CoGa2Se4 (I-42m) (on the lattice of MnGa2Se4) was studied in HSE, where its computed bandgap energy equals 2.20 eV. Zn3S2Te (I-4m2) (biaxially strained by +1.2% in the (001) plane) was studied in HSE, where its computed bandgap energy equals 2.16 eV. Within GGA-PBEsol, CdGaBiTe (R3m) (lattice parameters set to CdAlBiTe values) is found to have a computed bandgap energy of 0.00 eV. ordered In0.2Ga0.8Sb (R3m) (biaxially strained by -1.2% in the (0001) plane) was studied in PBE0, where its computed bandgap energy equals 1.06 eV. ordered Mg0.25Hg0.75S0.5Se0.5 (R3m) (lattice parameters set to MgCd3S2Se2 values) was studied in AM05, where its computed bandgap energy equals 0.00 eV. NaRhS2 (P-3m1) (ε_[11-20] = -1%, uniaxial) was studied in r²SCAN, where its computed bandgap energy equals 1.20 eV. Within WC, K2Li2SSe (P4mm) is found to have a computed bandgap energy of 2.84 eV. B2 TiCu (lattice parameters set to TiRu values) was studied in HSE, where its computed bandgap energy equals 0.00 eV. Experimentally, unstrained GeBi4Te7 (P-3m1) has a band gap of 0.21 eV (powder, temperature dependence of resistivity in the intrinsic region). Within HSE, GeBi4Te7 (P-3m1) ([1-100]–[0001] shear strain: +4.5%) is found to have a computed bandgap energy of 0.91 eV. Within HSE, LaAu5 (P4/mmm) is found to have a computed bandgap energy of 0.00 eV. HfZr7Si4 (Amm2) was studied in r²SCAN, where its computed bandgap energy equals 0.00 eV. HfNi3Zn4 (I4/mmm) (on the lattice of HfTi3Zn4) was studied in HSE, where its computed bandgap energy equals 0.00 eV. Within HSE, ordered Cd0.25Hg0.5Zn0.25Te0.5S0.5 (Cm) is found to have a computed bandgap energy of 0.69 eV. Within BEEF-vdW, Na5Ga2 (R-3m) (on the lattice of Na5Sn2) is found to have a computed bandgap energy of 0.00 eV. Cd4SrO5 (I4/m) was studied in DD-r2SCANH, where its computed bandgap energy equals 2.21 eV. Within LAK, MgTiAgIn (P4mm) is found to have a computed bandgap energy of 0.00 eV. Cs2MgI4 (I4/mmm) was studied in r²SCAN, where its computed bandgap energy equals 3.23 eV. Within vdW-DF-cx, ZnN6 (C2) (ε_[100] = +2%, uniaxial) is found to have a computed bandgap energy of 3.54 eV. Within DFT-LDA, Mg4IrPdGe2 (P-6m2) is found to have a computed bandgap energy of 0.00 eV. When unstrained MnP4 (monoclinic 8-layer (8L), C2/c) is measured, the band gap is 0.28 eV (single crystal, thermal gap, twice the resistivity activation energy, resistivity vs temperature). Within HSE, 2-MnP4 (P-1) (+2% biaxial strain in the (010) plane) is found to have a computed bandgap energy of 1.57 eV. SrAl2C2 (P-3m1) ((0001) in-plane biaxial strain of +2.4%, no out-of-plane cell relaxation) was studied in HSE, where its computed bandgap energy equals 1.15 eV. Within r2SCAN0, Pb2MgSn3Se6 (C2/m) is found to have a computed bandgap energy of 1.50 eV. Within DFT-LDA, Sr2SH2 (P-3m1) is found to have a computed bandgap energy of 1.58 eV. W5Cr (P4/mmm) was studied in HISS, where its computed bandgap energy equals 0.00 eV. KRbRuO2Cl4 (I-4m2) was studied in PBEsol+DMFT, where its computed bandgap energy equals 1.35 eV. Within HSE, WTi5C4Si2 (P3m1) is found to have a computed bandgap energy of 0.00 eV. Within r²SCAN, VNi5 (P-1) is found to have a computed bandgap energy of 0.00 eV. BaZn2Ge2 (I4/mmm) was studied in DFT-LDA, where its computed bandgap energy equals 0.00 eV. CuHg2AlS4 (I-42m) was studied in SOGGA11-X, where its computed bandgap energy equals 3.40 eV. KIn4 (I4/mmm) was studied in GGA-PBEsol, where its computed bandgap energy equals 0.00 eV. Within SCAN0, ordered Ga0.5Al0.5P0.5As0.5 (R3m) (ε_[0001] = -1%, uniaxial) is found to have a computed bandgap energy of 2.91 eV. Within DFT-LDA, K3ClBr2 (P-3m1) (at p = 0.5 GPa) is found to have a computed bandgap energy of 4.48 eV.